Calculations on wolframite-type MnMoO4 (space group P2/c) with HSE06 with spin-orbit coupling where it matters, at 300 K (remark: without spin-orbit coupling) yield a conduction-band DOS effective mass from HSE06 of 3.00 m_e.
Calculations on tetragonal LaPt$_3$Si (space group P4mm) with r2SCAN meta-GGA yield a shear modulus G of 57 GPa and a Young's modulus E of 153 GPa.
With r2SCAN+rVV10, we obtain for cinnabar (mercuric sulfide) a V/N of 23.8 Å3/atom. Experimentally, it has a volume of 23.55 Å³/atom (diffraction).
Calculations on HfZr2N4 (space group Cmcm) with r2SCAN+rVV10 yield a formation energy of -1.85 eV/atom.
Calculations on the (10-14) surface of Na2Sr2Cd15 (space group R-3m) with r2SCAN meta-GGA yield a surface formation energy of 0.61 J m-2.
Calculations on tetragonal RbLa$_2$Mn$_2$O$_7$ (space group I4/mmm) with r2SCAN meta-GGA yield a formation energy of -2.73 eV/atom.
With r2SCAN's bands fitted to HSE06's (with spin-orbit coupling), we obtain for tetragonal Ag$_2$MgSiSe$_4$ (space group I-4) an E$_g$ of the adopted band structure in HSE06 with spin-orbit interaction of 2.19 eV.
Calculations on orthorhombic Sr2Si (space group Pnma) with G0W0@r2SCAN, with spin-orbit coupling where it matters, averaged at 300 K, over all directions yield an average hole effective mass (G0W0) of 0.697 m_e.
With r2SCAN meta-GGA, we obtain for tetragonal EuGdAlO$_4$ (space group I4mm) a mass per unit volume of 7.97 g/cm³, an energy relative to the most stable decomposition products of 6 meV atom⁻¹ and a crystal binding energy relative to isolated atoms of 6.44 eV/atom.
With derived from AMSET without the carriers' screening of phonons (r2SCAN's bands fitted to HSE06's, with spin-orbit coupling), and from the phonons' Boltzmann equation (r2SCAN), we obtain for tetragonal Au$_4$SnO$_4$ (space group P4$_2$/n) a figure of merit zT at 600 K and optimal hole doping, with κ$_l$ scaled from its 300 K value of 0.64.
With r2SCAN meta-GGA, we obtain for tetragonal Ba$_2$Pd$_6$As$_5$ (space group I4/mmm) a net magnetic moment μ of 0.00 μB/atom.
Calculations on NaMoO3 (space group Pm-3m) with r2SCAN meta-GGA yield a V/N of 11.6 Å3/atom.
With r2SCAN+rVV10, we obtain for the (001) facet of tetragonal AgZnInSe$_3$ (space group I-42d) a surface formation energy of 0.57 J m-2.
With r2SCAN meta-GGA, we obtain for NiZnAl4 (space group I4/mcm) a mass per unit volume of 4.27 g/cm³, an energy relative to the most stable decomposition products of 30 meV atom⁻¹, a crystal binding energy relative to isolated atoms of 3.66 eV/atom and a D(E$_F$) of 0.30 per eV per atom.
Calculations on cubic Sr$_3$As$_4$O$_{12}$ (space group Im-3m) with r2SCAN meta-GGA yield a transport spin polarization (negative if minority spins dominate) of 0.00 %, a ħω_p (minimum over directions) of 3.63 eV, a highest Drude plasma frequency along any direction of 3.63 eV, a ρ$_{0λ}$ of 36.0 10⁻¹⁶ Ω m², a best-axis ρλ product of 36.0 10⁻¹⁶ Ω m² and a ρ × λ (worst-case axis) of 36.0 10⁻¹⁶ Ω m².
Calculations on BaLaSn (space group I4/mmm) with r2SCAN meta-GGA yield a ρ(300 K) of 168.9 μΩ-cm.
With r2SCAN+rVV10, we obtain for Hf2SnP (space group P63/mmc) a V/N of 20.3 Å3/atom.
Calculations on TlSe-type thallium indium ditelluride with Meep, on r2SCAN+rVV10 with the gap of HSE06 yield a wire-grid extinction ratio (ER) at λ = 193 nm of 14.8 dB and a wire-grid transmission for the passed polarisation at 193 nm of 30 %.
Calculations on cubic ZrPd$_8$In$_7$ (space group Pm-3m) with r2SCAN meta-GGA yield a formation energy of -0.60 eV/atom.
Calculations on the (201) surface of BaAgO2 (space group P4/mmm) with r2SCAN meta-GGA yield a surface formation energy of 0.81 J m-2.
Calculations on orthorhombic BaO$_3$ (space group Aea2) with HSE06, with r2SCAN's spin-orbit correction yield a theoretical band gap energy E$_g$ of the photodiode material of 4.49 eV.
With r2SCAN+U, we obtain for cubic MgFeCr$_4$O$_8$ (space group F-43m) a lowest zone-center optical phonon frequency of 154 cm⁻¹.
Calculations on Na2GeP2 (space group Ibam) with HSE06 hybrid DFT yield a theoretical min. direct gap of 1.71 eV.
With Boltzmann equation in r2SCAN, we obtain for Ag4SiO4 (space group P42/n) a relative coherence contribution to the lattice thermal conductivity at 300 K (BTE, r2SCAN) of 27.06 %, a κ$_L$,max/κ$_L$,min at 300 K (r2SCAN, BTE) of 1.38, a smallest principal value of the lattice thermal conductivity tensor at 300 K from the Boltzmann transport equation with r²SCAN of 0.83 W/(m·K), a mean phonon Γ/ω at 300 K (r2SCAN BTE) of 5.77 % and a Tr(κ$_L$)/3 at 300 K from DFT (r2SCAN) and the Boltzmann transport equation of 1.04 W/(m·K).
Calculations on rhombohedral Y$_4$ZnS$_3$ (space group R-3m) (spin-orbit: if heavy) with r2SCAN with the coupling to phonons yield a γ (r2SCAN, with SOC correction if any) of 14.74 mJ/(mol K²).
Calculations on ScInS3 (space group Cmc21) with AMSET without the carriers' screening of phonons (r2SCAN's bands fitted to HSE06's, with spin-orbit coupling) yield a polar optical phonon (POP) fraction of intrinsic electron scattering at 900 K of 96 %, a thermoelectric power factor (PF) anisotropy ratio, best/worst axis, with electron doping optimised for the best axis (AMSET, T = 900 K) of 22.5, a peak n-type thermoelectric power factor S²σ at 900 K along the most favorable axis, from AMSET of 16.8 μW/(cm K²), an electrical conductivity at an electron concentration of 10¹⁹ cm⁻³ and 900 K (AMSET) of 5 S/cm and an AMSET carrier mobility at an n-type doping level of 10¹⁹ cm⁻³ and T = 900 K of 3 cm²/Vs.
With strained cells' levels (r2SCAN, without spin-orbit coupling), we obtain for tetragonal tetrasulfur dinitride (S$_4$N$_2$) (space group P4$_2$nm) an electron DP constant of 1.1 eV.
Calculations on Ti4SiN2 (space group Cmcm) with r2SCAN meta-GGA yield a line resistivity at 8 nm linewidth and 300 K (square cross-section, r2SCAN with any spin-orbit coupling correction) of 37.1 μΩ-cm, a Drude momentum relaxation time of electrons at 300 K in r2SCAN, with any spin-orbit coupling correction included of 11.2 fs, a Ziman resistivity ρ$_e$-ph at T = 77 K (r²SCAN plus SOC correction, if any) of 3.74 μΩ-cm, a r²SCAN intraband plasma frequency with spin-orbit coupling correction, if any of 3.04 eV, a relative increase in electron-phonon resistivity with temperature at 300 K in r²SCAN (spin-orbit correction included, if any) of 0.433 % per K and a ratio of the largest to the smallest principal resistivity of 3.40.
With the RPA on formation and cohesion (on r2SCAN's orbitals), we obtain for CaNiIn4 (space group Cmcm) (remark: from fcc In) a random-phase-approximation (RPA) formation energy of -0.31 eV/atom.
With HSE06 hybrid DFT, we obtain for Ba2HfTiO6 (space group P4mm) a formation energy of -3.34 eV/atom.
With r2SCAN meta-GGA, we obtain for orthorhombic MgGa$_2$SiN$_4$ (space group Pmn2$_1$) (temperature: 300, grain: 20) a κ$_{ph}$ ∥ c (300 K, BTE, r2SCAN) of 77.87 W/(m·K).
With r2SCAN meta-GGA, we obtain for the (01-15) facet of rhombohedral VFe$_6$Ge (space group R-3m) an E$_{vac}$ − E$_F$ of 4.16 eV.